Volume: calculated and measured

La3FeInS7 (P63)
- calculated, r2SCAN: 23.7 Å³/atom
- lab: 23.27 Å³/atom (173 K, diffraction)

C22H10Cl4N2 (P-1)
- calculated, PET-OMat-S+D3(BJ) (machine-learned potential): 12.33 Å³/atom
- calculated, PET-MAD-S 1.6+D3(BJ) (machine-learned potential): 12.55 Å³/atom
- calculated, BEEF-vdW: 13.68 Å³/atom
- calculated, rVV10: 12.05 Å³/atom
- calculated, HSE06+D3(BJ): 12.29 Å³/atom
- lab: 12.57 Å³/atom (174 K, diffraction)

Tb3Ni13B2 (P6/mmm)
- calculated, PBE: 12.79 Å³/atom
- calculated, r2SCAN: 12.52 Å³/atom
- calculated, r2SCAN+rVV10: 12.38 Å³/atom
- lab: 12.86 Å³/atom (diffraction)

CsTm2Cu3Se5 (Cmcm)
- calculated, r2SCAN+rVV10: 22.85 Å³/atom
- calculated, r2SCAN: 23.23 Å³/atom
- lab: 23.43 Å³/atom (diffraction)

KZn4P3 (R-3m)
- calculated, PBEsol: 19.43 Å³/atom
- calculated, HSE12s: 20.42 Å³/atom
- calculated, HSE06: 20.33 Å³/atom
- calculated, PET-OMat-S (machine-learned potential): 20.52 Å³/atom
- calculated, PBE: 20.48 Å³/atom
- lab: 20.19 Å³/atom (200 K, diffraction)

2H-PbI2
- calculated, r2SCAN+rVV10: 42.35 Å³/atom
- calculated, LDA: 39.13 Å³/atom
- calculated, vdW-DF-cx: 41.64 Å³/atom
- calculated, r2SCAN: 45.21 Å³/atom
- calculated, PBE+D3(BJ): 41.83 Å³/atom
- lab: 41.79 Å³/atom (diffraction)

K3Ag3Ta2Se8 (C2/c)
- calculated, r2SCAN+rVV10: 29.54 Å³/atom
- lab: 29.98 Å³/atom (diffraction)

BaZn2(BO3)2 (P212121)
- calculated, HSE06: 12.85 Å³/atom
- calculated, r2SCAN: 12.63 Å³/atom
- lab: 12.63 Å³/atom (diffraction)